Calculated properties

Ac5Sb4F3 (space group P-1, #2); DFT-r2SCAN; shear modulus: 31 GPa; E-modulus: 77 GPa
Dy2NCl3 (space group Pbcn); r²SCAN+rVV10; shear modulus: 31 GPa; E-modulus: 81 GPa
Na12Mg2In8Ge2Se5S19 (space group Pm, #6); DFT-r2SCAN; shear modulus: 32 GPa; E-modulus: 79 GPa
L12 ZrPt3 (space group Pm-3m, #221); DFT-r2SCAN; shear modulus: 111 GPa; E-modulus: 288 GPa
cobalt rhodium sulfide CoRh2S4 (space group C2/m, #12); r²SCAN+rVV10; shear modulus: 88 GPa; E-modulus: 223 GPa
RaSi5PN9 (space group Cc, #9); DFT-r2SCAN; shear modulus: 116 GPa; E-modulus: 289 GPa
intermetallic Sr2CaNiCu2 (space group Cmcm, #63); DFT-r2SCAN; shear modulus: 18 GPa; E-modulus: 46 GPa
ordered InSe0.5S0.5 (space group P6_3mc, #186); r²SCAN+rVV10; shear modulus: 16 GPa; E-modulus: 41 GPa
full-Heusler LuCo2Sn; DFT-r2SCAN; shear modulus: 78 GPa; E-modulus: 191 GPa
KNa3Ga4Te8 (space group Cc); r²SCAN+rVV10; shear modulus: 9 GPa; E-modulus: 24 GPa
iron aluminum boride Fe4AlB6 (space group Cmmm, #65); DFT-r2SCAN; shear modulus: 119 GPa; E-modulus: 293 GPa
Ho2GeO5 (space group P2_1/c, #14); DFT-r2SCAN; shear modulus: 53 GPa; E-modulus: 139 GPa
RbPtGa2 (space group R-3m); r²SCAN+rVV10; shear modulus: 8 GPa; E-modulus: 21 GPa
Cs3TeSe (space group P-6); r²SCAN+rVV10; shear modulus: 6 GPa; E-modulus: 16 GPa
BaAg2SiS4 (space group I222); r²SCAN+rVV10; shear modulus: 19 GPa; E-modulus: 50 GPa
CaRhO3 (space group R-3); DFT-r2SCAN; shear modulus: 51 GPa; E-modulus: 137 GPa
Ti2AlGeSbTe (space group P-4m2, #115); DFT-r2SCAN; shear modulus: 61 GPa; E-modulus: 149 GPa
hafnium tungsten carbide HfW2C2 (space group R-3m, #166); DFT-r2SCAN; shear modulus: 160 GPa; E-modulus: 409 GPa
Rh4ZnGa2Bi (space group I4/mmm); DFT-r2SCAN; shear modulus: 23 GPa; E-modulus: 61 GPa
lanthanum aluminum nitride La4AlN3 (space group P4/nmm, #129); DFT-r2SCAN; shear modulus: 43 GPa; E-modulus: 108 GPa
LiCdTeCl (space group I212121); r²SCAN+rVV10; shear modulus: 9 GPa; E-modulus: 23 GPa
thulium iron bromide Tm2Fe2Br (space group P6_3/mmc, #194); DFT-r2SCAN; shear modulus: 32 GPa; E-modulus: 83 GPa
BaSrCa4Ru8Si8 (space group P-42m, #111); DFT-r2SCAN; shear modulus: 52 GPa; E-modulus: 135 GPa
titanium iron silicide Ti3Fe4Si (space group Im-3m, #229); DFT-r2SCAN; shear modulus: 140 GPa; E-modulus: 348 GPa
BaLaBiZnO6 (space group Pc, #7); DFT-r2SCAN; shear modulus: 49 GPa; E-modulus: 130 GPa
triiron silicide (Fe3Si) (space group P6_3/mmc, #194); DFT-r2SCAN; shear modulus: 60 GPa; E-modulus: 160 GPa; vs experiment: Fe3Si (Fm-3m): shear modulus 88 GPa (experimental value quoted from Rausch and Kayser), Young's modulus 200 GPa (polycrystal, 293 K, flexural resonance)
barium dysprosium copper selenide BaDyCuSe3 (space group Cmcm, #63); r²SCAN+rVV10; shear modulus: 30 GPa; E-modulus: 75 GPa
francium oxide (Fr2O) (space group Pnma, #62); r²SCAN+rVV10; shear modulus: 6 GPa; E-modulus: 17 GPa
barium copper oxide Ba2CuO3 (space group Immm, #71); r²SCAN+rVV10; shear modulus: 42 GPa; E-modulus: 110 GPa
diarsenic trisulfide (As2S3) (space group I2_13, #199); r²SCAN+rVV10; shear modulus: 1 GPa; E-modulus: 2 GPa; vs experiment: As2S3 (amorphous): shear modulus 6 GPa; As2S3 (amorphous, glass): Young's modulus 15.8 GPa
intermetallic SrCa4Ni18 (space group R3m, #160); DFT-r2SCAN; shear modulus: 41 GPa; E-modulus: 104 GPa
intermetallic Ti2Ir2Au2Al (space group I4/mmm, #139); DFT-r2SCAN; shear modulus: 81 GPa; E-modulus: 212 GPa